DFT results

According to GFN1-xTB (tight binding), dibismuth tritelluride (space group R-3m, no. 166) has a Voigt–Reuss–Hill shear modulus of 18.53 GPa, a Hill-averaged Young's modulus of 50.65 GPa, a second-order elastic constant C11 of 90.39 GPa, a second-order elastic constant C12 of 38.00 GPa, a second-order elastic constant C13 of 58.46 GPa and a second-order elastic constant C33 of 80.08 GPa. Measurements on it find a shear modulus of 18 GPa (polycrystal, 300 K, resonant ultrasound), a Young's modulus of 32.4 GPa (single crystal, bulk, nanoindentation), a C11 of 68.5 GPa (280 K, ultrasound), a C12 of 21.8 GPa (280 K, ultrasound), a C13 of 27 GPa (280 K, ultrasound) and a C33 of 47.68 GPa (single crystal, 300 K, sound velocity). According to MACE-MPA-0 (machine-learned potential), SrMn2SbBi (space group P3m1, no. 156) has a Voigt–Reuss–Hill shear modulus of 16.83 GPa, a Hill-averaged Young's modulus of 43.85 GPa, a second-order elastic constant C11 of 61.21 GPa, a second-order elastic constant C12 of 18.61 GPa, a second-order elastic constant C13 of 25.55 GPa and a second-order elastic constant C33 of 74.39 GPa. According to PET-OMat-S (machine-learned potential), HfAs (space group Fm-3m, no. 225) has a Voigt–Reuss–Hill shear modulus of 50.05 GPa, a Hill-averaged Young's modulus of 132.5 GPa, a second-order elastic constant C11 of 301.6 GPa, a second-order elastic constant C12 of 37.26 GPa, a second-order elastic constant C44 of 22.52 GPa and a Poisson's ratio (Voigt–Reuss–Hill average) of 0.324. According to EAM (force field), FeCo2Ni3 (space group P2/m) has a Voigt–Reuss–Hill shear modulus of 67.65 GPa and a Hill-averaged Young's modulus of 179.0 GPa.